- RhCo (P4/mmm): r2SCAN average DOS within approximately ±0.2 eV of the Fermi level 0.828 states/eV per atom, mean magnitude of the group velocity on the Fermi surface 4.763 10⁵ m/s, spin polarization near the Fermi level -53.00 %, largest local magnetic moment (spin contribution) 2.233 μB
- Mn5Fe2 (C2/c), (110) surface, 7.9 Å film: PBEsol (remark: doubtful) surface energy 3.53 J/m2
- A15 Nb3Si (Pm-3n), Cr incorporated on the Si sublattice, 1-in-8 replacement: PBEsol substitution energy 1.59 eV
- Cs4Au3Ag (Pmm2), Cu incorporated on the Ag sublattice, 1-in-4 replacement: r²SCAN+rVV10 (remark: doubtful: it includes the strain energy of another functional's geometry) substitution energy 0.56 eV
- D03 triiron silicide, Mo incorporated on the Fe sublattice (next to 4 Fe and 4 Si), 16.7% Mo-doped: r2SCAN average DOS within approximately ±0.4 eV of the Fermi level 0.690 states/eV per atom, spin polarization near the Fermi level -20.65 %, net magnetic moment of the simulation cell (spin only) 10.73 μB, largest local magnetic moment (spin contribution) 2.484 μB
- (100) Mg2LaZn2 surface (I4/mmm), 8.6 Å thick film: rMS-RPBEl (remark: doubtful: it includes the strain energy of another functional's geometry) surface energy 0.91 J/m2
- (11-20) Ti2Ni3Si4 surface (P-3m1), 7.6 Å thick film: PBEsol average DOS within approximately ±0.2 eV of the Fermi level 0.702 states/eV per atom
- Ti3InN (Cmmm), As incorporated on the N sublattice, 1-in-6 replacement: r²SCAN+SOC (remark: doubtful: it includes the strain energy of another functional's geometry) substitution energy 3.96 eV
- CsFeF3 (Pm-3m), neutral vacant Cs site, cell size N_atoms = 35: r²SCAN+rVV10 (remark: doubtful: the cells may differ in a second way, such as a distortion that only some of them made, so their differences needn't come from the stated change) average DOS within approximately ±0.4 eV of the Fermi level 0.280 states/eV per atom
- (100) NiSn4 surface (P4/nbm), 6.3 Å thick film: r2SCAN calculated electronic band gap 0.00 eV
- HfTaGaC (P-3m1): r²SCAN+SOC average DOS within approximately ±0.4 eV of the Fermi level 0.299 states/eV per atom
- foordite (tin niobate): r²SCAN+D3(BJ) calculated largest spacing between adjacent energy levels near the Fermi level 1.896 eV, calculated electronic gap between occupied and empty levels 1.896 eV [measured: band gap = 2.3 eV]
- (100) BaIr2GaSn surface (P4/nmm), 4.4 Å thick film: PBEsol surface energy 0.85 J/m2
- ZrFe2Sn (Fm-3m): mBEEF optical absorption threshold at 10 per micron 1.390 eV, reflectance R at λ = 589 nm 57.73 %, n at 589 nm 5.362, imaginary part of the refractive index at 589 nm 3.204, n at 193 nm 1.886, imaginary part of the refractive index at 193 nm 2.341
- SnGeSc4Te8 (C222): optB88-vdW average volume per atom 30.8 Å³ per atom
- (001) Mn6FeCo5 surface (Immm), 17.8 Å thick film: MEAM (force field) surface energy 1.71 J/m2